Computed values

HfMnCoRh in #216 was studied in PBEsol+SOC, where its theoretical bandgap equals 0.0 eV.
Fe3Al2Si in P-3m1 (-1% biaxial strain in the (0001) plane) was studied in r²SCAN+SOC, where its magnetic moment equals 0.2 μB/atom.
Within DFT (r2SCAN), Co4Ga3Ge in P4/mmm (remark: doubtful) is found to have an average volume per atom of 12 Å³ per atom.
Cu4NiSn in #5 was studied in DFT (r2SCAN), where its average volume per atom equals 13 Å³ per atom.
MgZnCo4S8 in #216 (biaxially strained by -2% in the (111) plane) was studied in GLLB-SC, where its theoretical smallest direct gap equals 1.433 eV.
C20H17N3O3 in #1 (pressurized to 4 GPa) was studied in MGGAC (remark: doubtful), where its direction-averaged hole mass mh (harmonic mean) equals 3.634 m0.
Ba3Mg2Cu2As4 in #164 (in the Ba3Mg2Cu2Sb4 lattice) was studied in DFT-PBEsol, where its VRH shear modulus G equals 17.54 GPa, its aggregate Young's modulus Y (VRH) equals 42.26 GPa, its C11 equals 45.27 GPa, its C12 equals 20.93 GPa, its C13 equals 6.48 GPa and its C33 equals 56.22 GPa.
LiTaO3 in #227 was studied in DFT-PBEsol, where its CBM effective mass equals 0.67 m0.
TlSe-type TlInS2 in I4/mcm was studied in PET-OMAD-S (machine-learned potential), where its average volume per atom equals 25 Å³ per atom. In the lab, TlInS2 (P63/mmc) shows a volume of 23.43 Å³/atom (diffraction).
Within DFT-PBEsol, Au9InSn2 in #187 is found to have a D_calc of 14.31 g/cm^3, a ⟨dNN⟩ of 2.748 Å, a unit cell dimension a of 3.675 Å, a lattice parameter c of 21.07 Å and a ⟨d⟩ from the Au site to its 12 NNs of 3.186 Å.
Ba2PdNiSb2 in #187 was studied in rev-vdW-DF2, where its magnetic moment equals 0.0 μB/atom.
Within PET-MAD-S 1.6 (machine-learned potential), Li2RaSiSe4 in #121 (remark: without LO-TO splitting) is found to have a highest Γ-point phonon frequency of 407 cm-1.
Within DFT (r2SCAN), Hf2ZrVMn2Si4 in #8 ([010] axis strained uniaxially by +0.8%) is found to have a longest Mn–X distance (X = first-shell neighbor) of 2.389 Å and an average Poisson strain of -0.273 %.
CS2 in Cmce (-0.8% biaxial strain in the (001) plane) was studied in PET-OMat-S+D3(BJ) (machine-learned potential), where its average volume per atom equals 26 Å³ per atom.
MgV2ZrO6 in #146 (FM spin arrangement) was studied in HSE12, where its largest local magnetic moment (spin contribution) equals 1.874 μ_B.
Rb4CsH5 in R-3m was studied in SevenNet-0 (machine-learned potential) (remark: without LO-TO splitting), where its highest Γ-point phonon frequency equals 523 cm-1.
MgZr2Mo in #123 (uniaxial ε_[001] = +2.25%, ε⊥ = 0) was studied in SOGGA11 (remark: doubtful: it relaxed to a cell whose proportions differ from the given one's by over 8%), where its electronic DOS in a window of about ±0.2 eV centered on the Fermi energy equals 1.038 states/eV per atom, its average vF equals 2.616 10⁵ m/s, its ΔE vs. the undeformed cell equals 0.996 meV per atom and its uniaxial tensile stress (negative in compression) equals 0.887 GPa.
HfCrRuAl in #216 (biaxially strained by +2.4% in the (111) plane) was studied in DFT (r2SCAN), where its largest local magnetic moment (spin contribution) equals 3.251 μ_B, its ΔE vs. the undeformed cell equals 19.67 meV per atom and its mean in-plane normal stress in the tension-positive convention equals 8.141 GPa.
Within DFT-PBEsol, CeGd2In3 in P4/mmm is found to have a heat of formation of -0.5 eV/atom.
Within GLLB-SC, BaPd2S4 in P21/m (-0.8% biaxial strain in the (001) plane) is found to have a theoretical bandgap of 1.6 eV.
Within DFT-PBEsol, Y6O6TeS2 in P-31m is found to have an average volume per atom of 17 Å³ per atom.
Within MACE-MPA-0 (machine-learned potential), Sr3HfGeO7 in I4mm is found to have a heat of formation of -2.9 eV/atom.
Ru4CuAl5 in #123 ([100] axis strained uniaxially by -3%) was studied in TASK, where its electronic DOS in a window of about ±0.2 eV centered on the Fermi energy equals 0.519 states/eV per atom.
CsRb2IrO4 in #119 was studied in hybrid DFT (HSE06), where its average volume per atom equals 21 Å³ per atom.